| Crystal | Space group | System | Theory | Remark | Result | observed |
|---|---|---|---|---|---|---|
| HfTi2Re | Immm | - | DFT (PBEsol) | - | ΔE$_f$ -0.24 eV per atom | - |
| ZrSnS2Se2 | P-3m1 | - | HSE06 hybrid DFT | doubtful: it includes the strain energy of another functional's geometry | ΔE$_f$ -0.98 eV per atom | - |
| Al1 Cs1 S1 Se1 | Ama2 | [001] axis strained uniaxially by +1% | r2SCAN50 | - | volume 36.1 Å3/atom | - |
| intermetallic SrPt$_3$Al$_2$ | P6/mmm | - | r2SCAN meta-GGA | doubtful | ω$_p$ (basal plane) 3.395 eV | - |
| Li$_3$BiSe$_4$ (lithium bismuth selenide) | Cmmm | - | HSEsol | - | electronic DOS in a window of about ±0.2 eV centered on the Fermi energy 0.150 states/eV per atom | - |
| SnMoS$_4$ (tin molybdenum sulfide) | Cm | - | r2SCAN+rVV10 | - | electronic DOS in a window of about ±0.2 eV centered on the Fermi energy 0.294 states/eV per atom | - |
| Sr2PdPtH8 | C2/m | - | N12 | doubtful: it includes the strain energy of another functional's geometry | enthalpy of mixing ΔH$_{mix}$ from the Immm end members SrPtH$_4$ and SrPdH$_4$ 0.124 meV per atom | - |
| intermetallic TiW | Fd$\bar{3}$m | - | PET-OMAD-S (machine-learned potential) | - | volume 15.6 Å3/atom | - |
| Al2 As3 In2 P1 | R3m | shear strain of +3.38% between the [1$\bar{1}$00] and [11$\bar{2}$0] directions | GFN1-xTB (tight binding) | - | frequency of the lowest Γ-point optical mode (negative values denote imaginary frequencies) 16.90 cm-1 | - |
| ZnAl$_2$Se$_4$ (zinc aluminum selenide) | I$\bar{4}$2m | (110) in-plane biaxial strain of -2% | HSE06 hybrid DFT | - | calculated minimum direct band gap 2.898 eV; E$_{strain}$ 6.459 meV per atom; ⟨σ$_∥$⟩ (tension positive) -2.211 GPa | unstrained ZnAl2Se4 (I-4): band gap 3.52 eV (13 K, optical energy gap) |
| intermetallic PdInSn | P6$_3$mc | - | DFT (PBEsol) | - | volume 21.8 Å3/atom | - |
| intermetallic MnPt$_2$Ga | P4/mmm | - | HSE06 hybrid DFT | not the ground state; without LO-TO splitting | highest optical phonon frequency at Γ 227 cm-1 | - |
| Sr3Cu2Mg2P4 | P-3m1 | - | r2SCAN meta-GGA | - | conduction-band effective mass 0.63 m0 | - |
| Cd$_2$Hg$_2$ZnS$_5$ (cadmium mercury zinc sulfide) | R3m | (0001) in-plane biaxial strain of -0.75% | PET-OMAD-S (machine-learned potential) | - | frequency of the lowest Γ-point optical mode (negative values denote imaginary frequencies) 20.26 cm-1 | - |
| C4 Hf1 Si3 | P$\bar{4}$m2 | - | r2SCAN meta-GGA | - | frequency of the lowest Γ-point optical mode (negative values denote imaginary frequencies) 128.3 cm-1 | - |
| NiSnF$_6$ (nickel tin fluoride) | R$\bar{3}$ | pressurized to 2.5 GPa | DFT (PBEsol) | - | net magnetization 0.25 μ_B/atom | - |
| CuVO$_3$ (copper vanadium oxide) | Cmcm | - | PET-OMat-S (machine-learned potential) | - | volume 14.4 Å3/atom | - |
| Sc4IrAg3 | P4/mmm | - | DFT (PBEsol) | - | K$_0$ 105 GPa | - |
| intermetallic Ru$_3$CuAl$_2$ | P4/mmm | - | DFT (PBEsol) | - | electronic DOS in a window of about ±0.2 eV centered on the Fermi energy 1.121 states/eV per atom; G$_H$ 107.3 GPa; Young's modulus (Voigt–Reuss–Hill average) 278.0 GPa; C$_{11}$ 312.7 GPa; C$_{12}$ 181.1 GPa; C$_{13}$ 187.0 GPa | - |
| ScV$_3$B$_8$ (scandium vanadium boride) | P6/mmm | - | HSE06 hybrid DFT | - | electronic DOS in a window of about ±0.4 eV centered on the Fermi energy 0.242 states/eV per atom | - |
| Br3 Cl1 Sr4 Te2 | Cm | - | r2SCAN+D3(BJ) | doubtful | harmonic mean of the directional hole effective masses 0.794 m0 | - |
| LaZn4Si3 | P4/mmm | - | optB88-vdW | - | electronic DOS in a window of about ±0.2 eV centered on the Fermi energy 0.239 states/eV per atom | - |
| rocksaline MgMoN$_2$ | - | (10$\bar{1}$0) in-plane biaxial strain of +3% | PET-OMAD-S (machine-learned potential) | - | E$_{strain}$ 28.34 meV per atom; ⟨σ$_∥$⟩ (tension positive) 14.98 GPa | - |
| ZrMoSi$_2$ (zirconium molybdenum silicide) | P2$_1$/m | in the unit cell of ZrTiSi$_2$ | HSE06 hybrid DFT | - | calculated electronic band gap 0.00 eV | - |